Calculated properties

NiAs-type baria, ε_biax = -1% in the (10-10) plane | PET-OMAD-S+D3(BJ) (machine-learned potential) (remark: without LO-TO splitting) | highest zone-center phonon frequency: 434 cm⁻¹ [measured: unstrained BaO (Fm-3m): highest zone-centre phonon = 146 cm⁻¹ (infrared TO mode)]